First-principles data

crystal & symmetry & system & lab value & functional & computed bandgap [eV] \\
\hline
Lu$_7$InO$_{12}$ & Pm, No. 6 & with the lattice vectors of Sc$_7$InO$_{12}$ & - & optB88-vdW & 2.7 \\
BaCdOSe & P6$_3$mc, No. 186 & (0001)-plane biaxial strain: +1.5% & - & hybrid DFT (HSE06) & 2.6 \\
silver gallium sulfide & I$\bar{4}$2d, No. 122 & with the lattice vectors of AgInS$_2$ & unstrained AgGaS2 (I-42d): band gap = 2.7 eV (77 K, photoluminescence excitation) & TPSSh & 1.6 \\
selenium disulfide & C2, No. 5 & uniaxially strained by +1.5% along [010] & - & r2SCAN+rVV10 & 1.7 \\
Ba$_3$Au$_2$Hg$_2$As$_4$ & P$\bar{3}$m1, No. 164 & - & - & DFT (LDA) & 0.0 \\
MgSiP2O8 & C2/m & - & - & r2SCAN+rVV10 & 5.8 \\
BSiSbN$_4$ & R3, No. 146 & - & - & DD-RSH-CAM & 5.2 \\
Mg$_4$N$_2$BrI & R$\bar{3}$m, No. 166 & - & - & hybrid DFT (HSE06) & 1.3 \\